Calculated properties

* Li₂CuIn (Fm3̄m): PBEsol cell volume per atom 14.8 Å3/atom
* Na2GeO3 (Cmc21): r2SCAN cell volume per atom 13.7 Å3/atom [measured: volume 13.83 Å³/atom (diffraction)]
* CdZn₅S₆ (P3m1), under biaxial strain of +1.5% in the (0001) plane: Stillinger-Weber (force field) cell volume per atom 20.9 Å3/atom
* NdAuPb (P6₃/mmc): SevenNet-0 (machine-learned potential) cell volume per atom 25.8 Å3/atom
* WMo₃N₄ (P3̄m1), under uniaxial strain of -2.25% in the [0001] direction: PET-MAD-S 1.6 (machine-learned potential) cell volume per atom 9.9 Å3/atom
* Ni7Al2Si2 (P-6m2): PBEsol cell volume per atom 11.5 Å3/atom
* HfTiGe₂ (Pmma), under biaxial strain of -1.5% in the (001) plane: PBE cell volume per atom 17.4 Å3/atom
* MnFe₃ (C2/m): PBE (remark: doubtful) cell volume per atom 11.0 Å3/atom
* In₂GaAlSb₄ (Pm), under biaxial strain of +0.8% in the (100) plane: PET-OMAD-S (machine-learned potential) cell volume per atom 31.8 Å3/atom
* tetragonal Nb₅Ge₃, under biaxial strain of -3% in the (110) plane: PBE cell volume per atom 16.3 Å3/atom
* Sc₂O₂Te (I4/mmm): RPBE cell volume per atom 17.0 Å3/atom
* PdPt₃Ge₄ (Pm), under biaxial strain of +1.5% in the (010) plane: PET-OMAD-S (machine-learned potential) cell volume per atom 16.2 Å3/atom
* KScZr₂O₆ (Amm2): r2SCAN cell volume per atom 14.1 Å3/atom
* TiTa₃NbC₅ (R3m), under uniaxial strain of -1% in the [0001] direction: PET-OMat-S (machine-learned potential) cell volume per atom 11.0 Å3/atom
* w-BN (P63mc), -0.8% biaxial strain in the (10-10) plane: PET-OMat-S (machine-learned potential) cell volume per atom 5.9 Å3/atom [measured: unstrained BN (F-43m): volume 5.91 Å³/atom (diffraction)]
* sodalite-type C4A3, under biaxial strain of -1% in the (001) plane: PBE cell volume per atom 15.1 Å3/atom [measured: unstrained Ca4Al6O13 (I-43m): volume 15.12 Å³/atom (diffraction)]
* Al₂Ga₂P₃As (Pm), under uniaxial strain of +0.8% in the [100] direction: GFN1-xTB (tight binding) cell volume per atom 22.2 Å3/atom
* TiO2-II (Pbcn), +0.75% biaxial strain in the (100) plane: GFN1-xTB (tight binding) cell volume per atom 9.3 Å3/atom [measured: unstrained TiO2 (P42/mnm): volume 10.39 Å³/atom (300 K, diffraction)]
* Ta₃Nb₂C₅ (C2/m), under biaxial strain of -2.4% in the (010) plane: PBEsol cell volume per atom 10.6 Å3/atom
* zinc tin nitride (P3m1): PBE cell volume per atom 14.1 Å3/atom
* Ca₃In (Fm3̄m), under biaxial strain of -2% in the (001) plane: PBEsol cell volume per atom 30.8 Å3/atom
* Sc3InN4 (Pm-3m), at 20 GPa: WC cell volume per atom 10.7 Å3/atom
* In₂AlP₃ (P3m1): MACE-MPA-0 (machine-learned potential) cell volume per atom 24.5 Å3/atom
* InGa₂AlO₆ (R3): PBEsol cell volume per atom 10.1 Å3/atom
* Al3NPSb (P3m1), +3% uniaxial strain along [11-20]: MACE-MPA-0 (machine-learned potential) cell volume per atom 19.4 Å3/atom
* alpha-SnO (P4/nmm): LDA cell volume per atom 16.5 Å3/atom [measured: volume 17.48 Å³/atom (diffraction)]
* gamma-GaSe (R3m), -1.5% biaxial strain in the (0001) plane: PBE+D3(BJ) cell volume per atom 23.9 Å3/atom [measured: unstrained GaSe (P63/mmc): volume 24.13 Å³/atom (diffraction)]
* BiSbS3 (Pmc21): MACE-MPA-0 (machine-learned potential) cell volume per atom 26.6 Å3/atom
* alpha-Bi₂SeO₅: r2SCAN+D3(BJ) cell volume per atom 15.8 Å3/atom [measured: volume 15.91 Å³/atom (293 K, diffraction)]
* NbC (F-43m): LDA+SOC cell volume per atom 13.6 Å3/atom [measured: NbC (Fm-3m): volume 11.16 Å³/atom (diffraction)]
* w-aluminium nitride, under uniaxial strain of -1.6% in the [0001] direction: r2SCAN cell volume per atom 10.3 Å3/atom [measured: unstrained AlN (P63mc): volume 10.43 Å³/atom (diffraction)]
* CoNi₂Cu (P2/m), under uniaxial strain of -2.4% in the [010] direction: MACE-MPA-0 (machine-learned potential) cell volume per atom 11.1 Å3/atom